* Zn8Au2Ag (space group Immm, #71): DFT-r2SCAN field gradient Vzz (Au) 5.77 ×10²¹ V/m², field gradient's asymmetry (Au) 0.23, quadrupole coupling size (Au) 76.3 MHz, highest NQR line (Au) 38.5 MHz
* Ba3V2O18P4 (space group P-1, #2), Mn_V center: r2SCAN with HSE06 band edges (remark: further charges may be stable) transition level above valence band (+2/0) 0.20 eV, transition level below conduction band (+2/0) 3.02 eV, transition level above valence band (0/-1) 1.87 eV, transition level below conduction band (0/-1) 1.35 eV
* CaNiPt3B (space group Cmmm): DFT-r2SCAN quadrupole coupling size (B) 0.308 MHz, highest NQR line (B) 0.161 MHz
* Au2Ba3 (space group R-3c, #167): DFT-r2SCAN quadrupole coupling size (Au) 14.6 MHz, highest NQR line (Au) 7.32 MHz
* In3PS3 (space group Pmn21, #31): r2SCAN+rVV10 and r2SCAN hole polaron mass 3.4 m_e
* Na2FeTeO6 (space group R3): r2SCAN + SOC magnetic anisotropy constant 1.13 MJ/m³, magnetic anisotropy energy 0.86 meV per magnetic atom, magnetic anisotropy field 7.4 T, magnetic hardness parameter 3.13, bound on the energy product 29 kJ/m³
* LuN (space group Fm-3m), on the r2SCAN structure: G₀W₀@r2SCAN, plus r2SCAN's shift by spin-orbit coupling calculated least direct gap 1.53 eV [measured: smallest direct gap 1.6 eV (optical interband edge)]
* IrScBi2O8 (space group Cmmm, #65): DFT-r2SCAN field gradient Vzz (Ir) 15.8 ×10²¹ V/m², field gradient's asymmetry (Ir) 0.54, quadrupole coupling size (Ir) 311 MHz, highest NQR line (Ir) 163 MHz
* rhombohedral Ge4As2Te7(0001)/cubic PbF2(111) heterojunction: r2SCAN+rVV10 with HSE06 band edges valence offset (film less substrate) 3.12 eV, conduction offset (film less substrate) -2.08 eV
* Zr3HfO8 (space group I-42m, #121), Vac_Hf center, in the growth that favours it most: r2SCAN with HSE06 band edges formation energy with Fermi level in mid gap 1.43 eV
* Ge2SeS (space group Pmc21), Se vacancy: DFT-HSE06 transition level above valence band (+2/0) 0.52 eV, transition level below conduction band (+2/0) 1.03 eV
* C2H6N4O4PRb (space group Fdd2): r2SCAN+rVV10 rms displacement at 298 K (Rb, a) 0.130 Å, rms displacement at 298 K (Rb, b) 0.147 Å, rms displacement at 298 K (Rb, c) 0.137 Å, rms displacement at 298 K (C, a) 0.114 Å, rms displacement at 298 K (C, b) 0.107 Å, rms displacement at 298 K (C, c) 0.124 Å
* BaZnO2 (space group P3121), La on Ba's site: DD-RSH-CAM (remark: further charges may be stable) transition level above valence band (+1/-1) 5.30 eV, transition level below conduction band (+1/-1) 0.15 eV
* NbCr2Ba3O9 (space group P-3m1, #164): DFT-HSE06 calculated band gap 0.96 eV
* HfTe2 (space group R-3m): r2SCAN+rVV10 daylight through a 10 nm film 48 %
* SnIrSr2N (space group P4/mmm, #123): DFT-r2SCAN field gradient Vzz (Ir) -55.5 ×10²¹ V/m², field gradient's asymmetry (Ir) 0.00
* orthorhombic lutetium molybdate, Nb_Mo center, site 8d at 0.14 0.39 0.38, in the growth that favours it most: r2SCAN with HSE06 band edges formation energy with Fermi level at valence band top (charge 0) 2.60 eV, formation energy with Fermi level at valence band top (charge -1) 4.60 eV
* GaAu2Mg8 (space group Immm, #71): DFT-r2SCAN field gradient Vzz (Au) 5.12 ×10²¹ V/m², field gradient's asymmetry (Au) 0.64, quadrupole coupling size (Au) 67.7 MHz, highest NQR line (Au) 36.1 MHz
* BaSrZnAs2 (space group Cmc21): HSE06 + SOC undoped Seebeck coefficient (b, 600 K) 8 μV/K
* ZnIr2LaCa (space group Imm2, #44), 193Ir Mössbauer spectrum: DFT-r2SCAN quadrupole splitting (Ir) -5.85 mm/s, field gradient Vzz (Ir) -36.0 ×10²¹ V/m², field gradient's asymmetry (Ir) 0.57
* Al2RuFe (space group I4/mmm, #139): DFT-r2SCAN energy of formation -0.47 eV per atom
* AuRh3Y4 (space group P4/mmm, #123): DFT-r2SCAN elastic constant (C66) 12.3 GPa
* iodyl fluoride (IO2F) (space group P212121, #19): r2SCAN+rVV10 rms displacement along one axis at 298 K (I) 0.091 Å, rms displacement along one axis at 298 K (O) 0.116 Å, rms displacement along one axis at 298 K (F) 0.135 Å
* Bi(0001)–ReO3(110) interface: r2SCAN+rVV10 work of separation 0.35 J/m², work of adhesion (at most twice the metal's surface energy) 0.35 J/m², contact angle 82 degrees, spacing 2.43 Å